Computed values

Compound  Space group  System  Theory  Remark  Result  expt.
SrTiIrAl  F-43m  -  mBJ+SOC  doubtful  electron effective mass 0.40 m_e  -
orthorhombic tin selenide  Pnma  +1.5% uniaxial strain along [001]  r2SCAN+rVV10  -  volume 27.5 Å³/atom  unstrained SnSe (Fm-3m): volume = 27.27 Å³/atom (diffraction)